Calculated properties

PBE+D3(BJ) run on CsLaNF (R3m), -1.5% uniaxial strain along [11-20] finished: theoretical E_g = 1.7 eV
HSE06@PBE run on Ga3P2As (P3m1) finished: theoretical E_g = 2.0 eV
GLLB-SC run on HfTi3O8 (Cmmm), +1% biaxial strain in the (001) plane, other dimensions held finished: theoretical E_g = 4.0 eV
PBEsol run on GeO2 (P42/mnm), on the lattice of TiO2 finished: theoretical E_g = 0.3 eV [experimental value: unstrained GeO2 (rutile, P42/mnm): band gap 4.6 eV]
HSE06@PBE run on indium(I) iodide (Cmcm, orthorhombic), uniaxial [010] strain of +1.6%, laterally clamped finished: theoretical E_g = 1.7 eV
HSE06@PBE run on MgCdTe2 (I-42d) finished: theoretical E_g = 2.3 eV
HSEsol run on HfGeO4 (P-421m) finished: theoretical E_g = 4.2 eV
HSE06@PBE run on PI3 (R-3) finished: theoretical E_g = 2.6 eV
HSE06@PBE run on epsilon-indium monoselenide (P-6m2, hexagonal) finished: theoretical E_g = 0.9 eV [experimental value: band gap 1.31 eV (4 K, near-band-edge photoluminescence peak)]
PBEsol run on AuCu3Sn4 (C2/m, monoclinic), (001)-plane biaxial strain: -2.25% finished: theoretical E_g = 0.0 eV
r2SCAN run on HfSiO4 (C2) finished: theoretical E_g = 5.1 eV [experimental value: HfSiO4 (amorphous): band gap 6.0 eV]
HSE06@PBE run on Na4Cl3Br (I4/mmm, tetragonal), (100)-plane biaxial strain: +0.75% finished: theoretical E_g = 5.9 eV
HSE06@PBE run on Li8ZrO6 (R-3, rhombohedral) finished: theoretical E_g = 7.0 eV
r2SCAN run on indium antimonide (remark: doubtful: the gap is so narrow that the bands may be crossed or inverted) finished: theoretical E_g = 0.0 eV [experimental value: band gap 0.17 eV (zincblende, 300 K)]
GW (G0W0@PBEsol) run on tungsten trioxide (Pm-3m, cubic), (001)-plane biaxial strain: +2% finished: theoretical E_g = 0.9 eV [experimental value: unstrained WO3 (P21/c): band gap 2.7 eV (indirect)]
r2SCAN run on diamond (carbon), (111)-plane biaxial strain: +1.5% finished: theoretical E_g = 4.2 eV [experimental value: unstrained C (diamond, Fd-3m): band gap 5.5 eV (298 K)]